{"compound": "InGa2P3", "space_group": "Cmc21", "system": "-1.2% biaxial strain parallel to (100)", "method": "DFT (r2SCAN)", "a-axis lattice constant [Å]": 3.969, "length of lattice vector b [Å]": 20.32, "unit cell dimension c [Å]": 6.430, "density ρ [g/cc]": 4.448, "mean nearest-neighbor separation [Å]": 2.373, "shortest P–neighbor distance in the first coordination shell [Å]": 2.336}
{"compound": "B19 TiPt", "space_group": "Pmma", "method": "DFT (r2SCAN)", "a-axis lattice constant [Å]": 4.602, "length of lattice vector b [Å]": 2.761, "unit cell dimension c [Å]": 4.853, "density ρ [g/cc]": 13.09, "mean nearest-neighbor separation [Å]": 2.739, "shortest Ti–neighbor distance in the first coordination shell [Å]": 2.739, "observed": "a = 4.55 Å (powder, X-ray diffraction, on the paper's own axes)"}
{"compound": "Zr2Ta2CoIrSi4", "space_group": "C222", "method": "DFT (r2SCAN)", "a-axis lattice constant [Å]": 5.470, "length of lattice vector b [Å]": 10.86, "unit cell dimension c [Å]": 5.457, "density ρ [g/cc]": 9.301, "mean nearest-neighbor separation [Å]": 2.495}
{"compound": "Be3ZnSeTe3", "space_group": "Pm", "system": "-2% biaxial strain parallel to (100)", "method": "hybrid DFT (HSE06)", "a-axis lattice constant [Å]": 6.969, "length of lattice vector b [Å]": 3.906, "unit cell dimension c [Å]": 6.804, "density ρ [g/cc]": 5.255, "mean nearest-neighbor separation [Å]": 2.360, "shortest Se–neighbor distance in the first coordination shell [Å]": 2.300}
{"compound": "Ca2ZnC3N6", "space_group": "C2/m", "system": "under 16 GPa", "method": "hybrid DFT (HSE06)", "a-axis lattice constant [Å]": 5.696, "length of lattice vector b [Å]": 10.01, "unit cell dimension c [Å]": 4.790, "density ρ [g/cc]": 3.317, "mean nearest-neighbor separation [Å]": 1.466, "Ca-site bond length averaged over the 6 nearest neighbours [Å]": 2.320}
{"compound": "GaSb3STe5", "space_group": "R3m", "system": "under 1 GPa", "method": "r2SCAN+rVV10", "a-axis lattice constant [Å]": 4.127, "unit cell dimension c [Å]": 58.75, "density ρ [g/cc]": 6.353, "mean nearest-neighbor separation [Å]": 2.883, "shortest Te–neighbor distance in the first coordination shell [Å]": 2.751, "longest Te bond length in the first coordination shell [Å]": 3.166}
{"compound": "Ba2MoO4", "space_group": "I4/mmm", "method": "DFT (PBEsol)", "a-axis lattice constant [Å]": 3.961, "unit cell dimension c [Å]": 13.47, "density ρ [g/cc]": 6.829, "mean nearest-neighbor separation [Å]": 2.204}
{"compound": "NaLa2TaO6", "space_group": "P21/c", "system": "-0.8% biaxial strain parallel to (010)", "method": "DFT (r2SCAN)", "a-axis lattice constant [Å]": 5.646, "length of lattice vector b [Å]": 6.019, "unit cell dimension c [Å]": 9.804, "density ρ [g/cc]": 6.973, "mean nearest-neighbor separation [Å]": 2.097, "shortest Na–neighbor distance in the first coordination shell [Å]": 2.311}
{"compound": "β-SeO2", "system": "+0.8% biaxial strain parallel to (001)", "method": "r2SCAN+D3(BJ)", "a-axis lattice constant [Å]": 5.130, "length of lattice vector b [Å]": 4.536, "unit cell dimension c [Å]": 7.366, "density ρ [g/cc]": 4.301, "mean nearest-neighbor separation [Å]": 1.685, "shortest O–neighbor distance in the first coordination shell [Å]": 1.621, "observed": "unstrained SeO2 (selenolite, P42/mbc): density 4.162 g/cm³"}
{"compound": "Sn3Ge5", "space_group": "Cm", "system": "+1% biaxial strain parallel to (001)", "method": "DFT (r2SCAN)", "a-axis lattice constant [Å]": 15.96, "length of lattice vector b [Å]": 4.284, "unit cell dimension c [Å]": 7.330, "density ρ [g/cc]": 5.400, "mean nearest-neighbor separation [Å]": 2.546, "shortest Ge–neighbor distance in the first coordination shell [Å]": 2.489}
{"compound": "KCuCl2", "space_group": "R-3m", "method": "DFT (r2SCAN)", "a-axis lattice constant [Å]": 4.774, "unit cell dimension c [Å]": 21.49, "density ρ [g/cc]": 2.038, "mean nearest-neighbor separation [Å]": 2.352, "shortest Cu–neighbor distance in the first coordination shell [Å]": 2.092, "longest Cu bond length in the first coordination shell [Å]": 2.092}
{"compound": "Ga2AlBP4", "space_group": "I-42m", "method": "DFT (r2SCAN)", "a-axis lattice constant [Å]": 5.255, "unit cell dimension c [Å]": 10.35, "density ρ [g/cc]": 3.500, "mean nearest-neighbor separation [Å]": 2.146}
{"compound": "LaGe5", "space_group": "Immm", "system": "+1.5% biaxial strain parallel to (100)", "method": "DFT (r2SCAN)", "a-axis lattice constant [Å]": 3.943, "length of lattice vector b [Å]": 6.427, "unit cell dimension c [Å]": 10.23, "density ρ [g/cc]": 6.433, "mean nearest-neighbor separation [Å]": 2.707, "shortest La–neighbor distance in the first coordination shell [Å]": 3.214, "observed": "LaGe5 (Immm): a = 4.029, b = 6.307, c = 9.978 Å (single crystal, single-crystal X-ray diffraction, on the paper's own axes)"}
{"compound": "Ti2Rh2Co3Ni", "space_group": "Fmmm", "system": "+1.2% axial strain in the [001] direction", "method": "DFT (r2SCAN)", "a-axis lattice constant [Å]": 7.184, "length of lattice vector b [Å]": 7.293, "unit cell dimension c [Å]": 7.451, "density ρ [g/cc]": 9.137, "mean nearest-neighbor separation [Å]": 2.559, "shortest Co–neighbor distance in the first coordination shell [Å]": 2.559}
{"compound": "anti-ThCr2Si2-type Gd2BiO2", "system": "-1% biaxial strain parallel to (001)", "method": "DFT (PBEsol)", "a-axis lattice constant [Å]": 3.832, "unit cell dimension c [Å]": 13.58, "density ρ [g/cc]": 9.248, "mean nearest-neighbor separation [Å]": 2.492, "shortest Gd–neighbor distance in the first coordination shell [Å]": 2.235, "longest Gd bond length in the first coordination shell [Å]": 2.235, "observed": "unstrained Gd2BiO2 (I4/mmm): a = 3.918 Å (powder)"}
{"compound": "KCaSb", "space_group": "P4/nmm", "method": "hybrid DFT (HSE06)", "a-axis lattice constant [Å]": 5.335, "unit cell dimension c [Å]": 8.297, "density ρ [g/cc]": 2.826, "mean nearest-neighbor separation [Å]": 3.290}
{"compound": "GaAl2N3", "space_group": "Immm", "method": "DFT (r2SCAN)", "a-axis lattice constant [Å]": 2.900, "length of lattice vector b [Å]": 4.102, "unit cell dimension c [Å]": 8.705, "density ρ [g/cc]": 5.315, "mean nearest-neighbor separation [Å]": 2.025, "shortest Al–neighbor distance in the first coordination shell [Å]": 2.012}
{"compound": "CsTiO6I", "space_group": "P312", "method": "DFT (r2SCAN)", "a-axis lattice constant [Å]": 5.185, "unit cell dimension c [Å]": 6.774, "density ρ [g/cc]": 4.249, "mean nearest-neighbor separation [Å]": 2.029, "shortest Ti–neighbor distance in the first coordination shell [Å]": 1.973, "longest Ti bond length in the first coordination shell [Å]": 1.973}
{"compound": "Sc2ZnSnO6", "space_group": "R3", "system": "+2% axial strain in the [0001] direction", "method": "DFT (r2SCAN)", "a-axis lattice constant [Å]": 5.280, "unit cell dimension c [Å]": 14.55, "density ρ [g/cc]": 5.245, "mean nearest-neighbor separation [Å]": 2.036, "shortest Sn–neighbor distance in the first coordination shell [Å]": 2.031, "longest Sn bond length in the first coordination shell [Å]": 2.139}
{"compound": "WNi2", "space_group": "Immm", "system": "+2% biaxial strain parallel to (001)", "method": "DFT (r2SCAN)", "a-axis lattice constant [Å]": 2.685, "length of lattice vector b [Å]": 3.678, "unit cell dimension c [Å]": 7.555, "density ρ [g/cc]": 13.41, "mean nearest-neighbor separation [Å]": 2.503, "shortest Ni–neighbor distance in the first coordination shell [Å]": 2.503}
{"compound": "AgCuGa", "space_group": "P-6m2", "method": "DFT (r2SCAN)", "a-axis lattice constant [Å]": 4.277, "unit cell dimension c [Å]": 2.807, "density ρ [g/cc]": 9.005, "mean nearest-neighbor separation [Å]": 2.582}
{"compound": "KAgHfF6", "space_group": "P312", "method": "DFT (r2SCAN)", "a-axis lattice constant [Å]": 6.042, "density ρ [g/cc]": 4.427, "mean nearest-neighbor separation [Å]": 2.133}
{"compound": "In2Al2NP3", "space_group": "Pmm2", "system": "-3% axial strain in the [010] direction", "method": "hybrid DFT (HSE06)", "a-axis lattice constant [Å]": 3.877, "length of lattice vector b [Å]": 7.432, "unit cell dimension c [Å]": 5.440, "density ρ [g/cc]": 4.137, "mean nearest-neighbor separation [Å]": 2.195, "shortest P–neighbor distance in the first coordination shell [Å]": 2.356}
{"compound": "SrNiO3", "space_group": "Pm-3m", "method": "DFT (r2SCAN)", "a-axis lattice constant [Å]": 3.796, "density ρ [g/cc]": 5.897, "mean nearest-neighbor separation [Å]": 2.055, "average distance d_avg from Sr to the 12 nearest atoms [Å]": 2.685}